With DFT-r2SCAN, we obtain for Y2Rh12Si7 (P-3) a formation energy of -1.0 eV per atom. Calculations on SbF5 (C2/c) with r2SCAN+rVV10 yield a formation energy of -2.4 eV per atom. With DFT-r2SCAN, we obtain for Sr2Bi2O5 (P21/c) a formation energy of -2.1 eV per atom. Calculations on Ag3ZrF7 (Cm) with DFT-r2SCAN yield a formation energy of -2.5 eV per atom. With r2SCAN+rVV10, we obtain for InNbO3 (R-3) a formation energy of -2.3 eV per atom. With DFT-r2SCAN, we obtain for Li2SrSiO4 (P3121) a formation energy of -2.9 eV per atom. Calculations on Cu2ZnIn2S5 (Cm) with DFT-r2SCAN yield a formation energy of -0.7 eV per atom. With DFT-r2SCAN, we obtain for CuGe2P3 (Cc) a formation energy of -0.1 eV per atom. Calculations on Ruddlesden-Popper Sr3Mo2O7 (I4/mmm) with DFT-r2SCAN yield a formation energy of -2.7 eV per atom. With DFT-r2SCAN, we obtain for CuCd2GaS4 (Cm) a formation energy of -0.7 eV per atom. With DFT-r2SCAN, we obtain for Gd3AlCrS7 (P1) a formation energy of -1.9 eV per atom. Calculations on KNaSmNbO5 (P4/nmm) with DFT-r2SCAN yield a formation energy of -2.9 eV per atom. With r2SCAN+U, we obtain for Sr5Ti5O13 (P-1) a formation energy of -3.2 eV per atom. With DFT-r2SCAN, we obtain for HfNbO4 (I41md) a formation energy of -3.2 eV per atom. Calculations on LiNiO2 (C2/m) with r2SCAN+U yield a formation energy of -1.5 eV per atom. In the lab, LiNiO2 (R-3m) shows a formation enthalpy of -593.2 kJ/mol (powder, 298 K, high-temperature oxide melt drop solution calorimetry). Calculations on Cr23C6 (Fm-3m) with DFT-r2SCAN yield a formation energy of 0.1 eV per atom. When Cr23C6 (Fm-3m) is measured, the formation enthalpy is -327 kJ/mol (298 K). Calculations on CaPt2AlSi (P4/nmm) with DFT-r2SCAN yield a formation energy of -1.1 eV per atom. Calculations on Hg4Te2SeS (I-42m) with r2SCAN+rVV10 yield a formation energy of -0.2 eV per atom. With r2SCAN+U, we obtain for Ba2CaCo2O6 (R-3m) a formation energy of -2.2 eV per atom. With DFT-r2SCAN, we obtain for Cs3PtH5 (P4/mbm) a formation energy of -0.4 eV per atom. Calculations on Na4ReO4N (I4) with DFT-r2SCAN yield a formation energy of -1.6 eV per atom. With DFT-r2SCAN, we obtain for Hf2GaN (P63/mmc) a formation energy of -1.2 eV per atom. Calculations on Sr3In(BO3)3 (R-3) with DFT-r2SCAN yield a formation energy of -2.9 eV per atom. Calculations on AlOF (Pnma) with DFT-r2SCAN yield a formation energy of -3.5 eV per atom.